First-principles data

formula  symmetry  case  theory  computed VBM–CBM gap [eV]  measured
CuAl2-type FeGe2  -  +4.5% shear deformation between [110] and [001]  LDA  0.00  unstrained FeGe2 (I4/mcm): band gap = 0 eV (metallic, no gap)
Cd3ZnSe4  P-43m  -  GW (G0W0 from HSE06)  1.97  -
rhombohedral Ta2WB6  R-3m, #166  -  HSE06  0.00  -
tetragonal Ba5Bi2OSe  P4/mmm, #123  -  LAK  0.68  -
orthorhombic tridymite (SiO2)  C2221  +3.6% shear strain between [001] and [100]  GLLB-SC  10.08  unstrained SiO2 (quartz, P3121): band gap = 9.0 eV (approximate)
orthorhombic CuAgSb2Se4  Pmn21, #31  fixed CuAgSb2S4 cell  HSE06  1.05  -
monoclinic In2F3  C2/m, #12  -  GW (G0W0 from r2SCAN)  2.59  -
rhombohedral CsInI3  R-3, #148  +1.5% isotropic strain within the (0001) plane  MS0  0.00  -
MoWPt4Si6  Pm  -1% biaxial strain in the (001) plane  PBEsol  0.00  -
orthorhombic C2N2S2Se  Pnma, #62  pressurized to 1 GPa  PBE0-1/3  4.48  -
orthorhombic CN6O  Pnma, #62  pressurized to 1 GPa  r2SCANh  4.58  -
Ta2Si  I4/mmm  -  HSE06  0.00  Ta2Si (I4/mcm): band gap = 0 eV (metallic, no gap)